Computed values

Task: estimate the GGA-PBE result for InAlO3 [Cm] (-2.25% uniaxial strain along [001]).
Answer: V/N 12 Å³/atom

Task: estimate the GGA-PBE result for Pr2Co2SiS8 [Cmc21].
Answer: V/N 20 Å³/atom

Q: What does GGA-PBE give for GeO2 [Pa-3] (at p = 8 GPa)?
A: The V/N is 9 Å³/atom.
Measurements on GeO2 (P42/mnm) at ambient pressure find a volume of 9.20 Å³/atom (diffraction).

Q: What does r²SCAN give for Al2SiO5 [C2/c]?
A: The V/N is 8 Å³/atom.
When Al2SiO5 (P-1) is measured, the volume is 9.17 Å³/atom (diffraction).

Task: estimate the MACE-MPA-0 (machine-learned potential) result for NbReGe2Si2 [Cm].
Answer: V/N 14 Å³/atom

Q: What does GGA-PBE give for Na2SO [P31m] (-1% biaxial strain in the (0001) plane)?
A: The V/N is 18 Å³/atom.

Q: What does GGA-PBE give for delafossite LaCuO2 ((0001) plane strained biaxially by -0.75%)?
A: The V/N is 18 Å³/atom.
Measurements on unstrained LaCuO2 (R-3m) find a volume of 18.10 Å³/atom (diffraction).

Q: What does GGA-PBE give for ScHgC2 [P4/nmm]?
A: The V/N is 17 Å³/atom.

Task: estimate the GGA-PBEsol result for MgZnGe2O6 [R3] ((0001) plane strained biaxially by +4.5%).
Answer: V/N 10 Å³/atom

Q: What does r²SCAN give for MgCuO2 [P-6m2] ((0001) plane strained biaxially by +1%)?
A: The V/N is 11 Å³/atom.

Q: What does PET-OMAD-S (machine-learned potential) give for SnO2 [C2] ((001) plane strained biaxially by -2%)?
A: The V/N is 26 Å³/atom.
Measurements on unstrained SnO2 (P42/mnm) find a volume of 11.92 Å³/atom (diffraction).

Q: What does MACE-MPA-0 (machine-learned potential) give for Zn3PBi [Pmm2] ((001) plane strained biaxially by +2.4%)?
A: The V/N is 23 Å³/atom.

Q: What does GGA-PBEsol give for Al3P2As [C222]?
A: The V/N is 21 Å³/atom.

Task: estimate the MACE-MPA-0 (machine-learned potential) result for La5YO9 [P3m1] ((11-20) plane strained biaxially by -1.5%).
Answer: V/N 16 Å³/atom

Task: estimate the r2SCAN+rVV10 result for AlN [P63/mmc] (at p = 1.5 GPa).
Answer: V/N 14 Å³/atom
In experiments on AlN (P63mc) at ambient pressure, the volume is 10.43 Å³/atom (diffraction).

Q: What does PET-OMat-S (machine-learned potential) give for Ta2NbN3 [P3m1]?
A: The V/N is 13 Å³/atom.

Q: What does SevenNet-0 (machine-learned potential) give for Al2Cu [I4/mmm] (at p = 9 GPa)?
A: The V/N is 13 Å³/atom.
In experiments on Al2Cu (I4/mcm) at ambient pressure, the volume is 14.96 Å³/atom (diffraction).

Task: estimate the MACE-MPA-0 (machine-learned potential) result for calcite-type ZnCO3 ((0001) plane strained biaxially by -0.8%).
Answer: V/N 10 Å³/atom
Experiment gives unstrained ZnCO3 (R-3c) a volume of 9.39 Å³/atom (diffraction).

Q: What does MACE-MPA-0 (machine-learned potential) give for NaInO2 [R-3m]?
A: The V/N is 16 Å³/atom.

Task: estimate the GGA-PBE result for Pb2HfTiO6 [Amm2].
Answer: V/N 14 Å³/atom

Task: estimate the rev-vdW-DF2 result for VMoTe4 [P-6m2].
Answer: V/N 25 Å³/atom

Q: What does MACE-MPA-0 (machine-learned potential) give for SrBiO3 [P21/c]?
A: The V/N is 16 Å³/atom.
In experiments on it, the volume is 15.38 Å³/atom (diffraction).

Q: What does r2SCAN+rVV10 give for PdAuSb [P4/nmm]?
A: The V/N is 21 Å³/atom.

Task: estimate the GGA-PBE result for Fe3Co2Ni [P4/mmm].
Answer: V/N 12 Å³/atom

Task: estimate the r²SCAN result for Hf3Nb3C4 [P3m1] (at p = 5 GPa).
Answer: V/N 14 Å³/atom

Task: estimate the DFT-LDA result for cuprite-structure Ag2O.
Answer: V/N 17 Å³/atom
Experimentally, Ag2O (Pn-3m) has a volume of 17.50 Å³/atom (diffraction).

Q: What does GGA-PBE give for Pb2SeTe [P4/mmm] (-0.75% [110] uniaxial strain)?
A: The V/N is 33 Å³/atom.

Q: What does rSCAN give for B32 LiAl (at p = 2.5 GPa)?
A: The V/N is 15 Å³/atom.

Task: estimate the PET-OMat-S (machine-learned potential) result for W2TeO9 [Cmmm] (-1.2% [001] uniaxial strain).
Answer: V/N 15 Å³/atom

Q: What does PBE+D3 give for CaIn2Al2 [Imm2]?
A: The V/N is 25 Å³/atom.

Q: What does PBE+D3(BJ) give for HfGeS3Se [P3m1]?
A: The V/N is 21 Å³/atom.

Q: What does PET-OMAD-S (machine-learned potential) give for YScAlN3 [Imm2] (+2.4% uniaxial strain along [001])?
A: The V/N is 12 Å³/atom.